L21 Ni2ZrSn: theory against experiment

Lattice constant a
- lab: 6.27 Å (MnCu2Al type (Heusler), X-ray powder diffraction)
- calculated, DFT (PBEsol): 6.228 Å
- calculated, OFR2: 6.249 Å
- calculated, PBE0: 6.253 Å
- calculated, optB88-vdW: 6.307 Å
- calculated, BEEF-vdW: 6.338 Å
- calculated, revPBE+D3: 6.211 Å
- calculated, vdW-DF2: 6.471 Å
- calculated, DFT (r2SCAN): 6.264 Å
- calculated, r2SCAN0: 6.227 Å
- calculated, DFT (PBE): 6.315 Å
- calculated, DFT (LDA): 6.17 Å
- calculated, HSEsol: 6.198 Å
- calculated, optB86b-vdW: 6.269 Å
- calculated, hybrid DFT (HSE06): 6.254 Å

Band gap
- lab: 0 eV (Heusler, a metal, no gap)
- calculated, r2SCAN+rVV10: 0.00 eV
- calculated, DFT (LDA): 0.00 eV
- calculated, SCAN: 0.00 eV
- calculated, BEEF-vdW: 0.00 eV
- calculated, WC: 0.00 eV
- calculated, HISS: 0.00 eV
- calculated, LAK: 0.00 eV
- calculated, optB86b-vdW: 0.00 eV
- calculated, PBEsol+DMFT: 0.00 eV
- calculated, hybrid DFT (HSE06): 0.00 eV
- calculated, DFT (PBE): 0.00 eV
- calculated, DFT (r2SCAN): 0.00 eV
- calculated, DFT (PBEsol): 0.00 eV

Debye temperature
- lab: 318 K (Heusler)
- calculated, DFT (LDA): 328 K
- calculated, vdW-DF3-opt2: 312 K
- calculated, DFT (PBEsol): 328.7 K
- calculated, rev-vdW-DF2: 311 K
- calculated, AM05: 328 K
- calculated, r2SCANh: 350 K
- calculated, DFT (PBE): 306 K
- calculated, PBE0: 344 K
- calculated, HSEsol: 364 K
- calculated, hybrid DFT (HSE06): 354 K
- calculated, PBE+D3: 325 K
- calculated, PET-OMAD-S (machine-learned potential): 311.5 K
- calculated, LAK: 318 K
- calculated, DFT (r2SCAN): 329 K

Density
- lab: 8.82 g/cm³ (MnCu2Al type (Heusler), X-ray density, X-ray powder diffraction)
- calculated, DFT (r2SCAN): 8.85 g/cm³
- calculated, r2SCAN+rVV10: 8.94 g/cm³
- calculated, DFT (PBE): 8.63 g/cm³
- calculated, DFT (PBEsol): 8.995 g/cm³

Volume
- lab: 15.45 Å³/atom (diffraction)
- lab: 15.38 Å³/atom (diffraction)
- calculated, PET-OMat-S (machine-learned potential): 15.63 Å³/atom
- calculated, B3LYP: 15.91 Å³/atom
- calculated, AM05: 15.05 Å³/atom
- calculated, DFT (r2SCAN): 15.36 Å³/atom
- calculated, PET-OMAD-S (machine-learned potential): 15.09 Å³/atom
- calculated, RPBE: 16.12 Å³/atom
- calculated, r2SCANh: 15.25 Å³/atom
- calculated, WC: 15.15 Å³/atom
- calculated, rVV10: 16.01 Å³/atom
- calculated, DFT (PBE): 15.74 Å³/atom
- calculated, hybrid DFT (HSE06): 15.29 Å³/atom
- calculated, DFT (PBEsol): 15.1 Å³/atom
- calculated, optB86b-vdW: 15.4 Å³/atom
- calculated, DFT (LDA): 14.68 Å³/atom